Calculated properties

With GGA-PBE, we obtain for beta-Y2Si2O7 [C2/m] (-0.8% biaxial strain in the (100) plane) (remark: doubtful) a hole effective mass m$_h$* harmonically averaged over directions of 2.362 mₑ. Calculations on ordered Hg$_{0.5}$Cd$_{0.5}$Se [#156] (on the lattice of HgZnSe2) with HSE yield a calculated VBM–CBM gap of 0.83 eV. Calculations on ordered AlTe$_{0.25}$Se$_{0.5}$S$_{0.25}$ [#143] with PBE0@PBE yield a calculated VBM–CBM gap of 2.44 eV. Calculations on AgCuAl2 [P4mm] (on the lattice of AgCuIn2) with rev-vdW-DF2 yield a calculated VBM–CBM gap of 0.00 eV. Calculations on Sb$_2$Te$_3$ [#166] (+2% biaxial strain in the (0001) plane) with PBE+D3(BJ) (remark: without LO-TO splitting) yield a top zone-centre optical mode of 161 cm^-1. In experiments on unstrained Sb2Te3 (rhombohedral, R-3m), the highest zone-centre phonon is 165 cm⁻¹ (Raman spectroscopy). With rSCAN, we obtain for CsAgO (cesium silver oxide) [#63] an electron effective mass m* of 0.87 mₑ. With PBE+U, we obtain for Cr$_2$AgO$_4$ (chromium silver oxide) [#227] a highest spin moment of any atom of 2.910 μB. With SevenNet-l3i5 (machine-learned potential), we obtain for Ge8S3Se2Te3 [C2/m] (at 1.5 GPa) an atomic volume of 22.7 Å^3/atom. Calculations on W3MoSe8 [Pmm2] (+3.6% uniaxial strain along [010]) with PBE+D3(BJ) yield a hole effective mass m$_h$* harmonically averaged over directions of 1.014 mₑ, an E$_{strain}$ of 4.222 meV/atom and a σ (uniaxial, tension positive) of 1.696 GPa. Calculations on RbLaAsCl [#160] (+0.5% biaxial strain in the (0001) plane) with HSE06@PBE yield a calculated minimum vertical band gap of 2.648 eV. Calculations on 2H-SiC (started as wurtzite) with GFN1-xTB (tight binding) yield a shear sound speed (polycrystalline) of 6.721 km/s and a Debye temperature (elastic) of 987.4 K. When SiC (3C, F-43m) is measured, the Debye temperature is 1200 K (quoted as acoustic-phonon Debye temperature, approximate). When SiC (phase not stated) is measured, the transverse speed of sound is 7485 m/s, or 7.485 km/s (ceramic). With PBE+D3(BJ), we obtain for Sn$_2$ZrS$_6$ (tin zirconium sulfide) [#164] (on the lattice of Sn2PtS6) a calculated minimum vertical band gap of 1.282 eV.